{"formula": "alpha-alane", "case": "at 20 GPa", "xc": "PBEsol", "atomic volume [Å^3/atom]": 6, "observed": "AlH3 (Pnnm) at ambient pressure: volume = 9.52 Å³/atom (293 K, diffraction)"}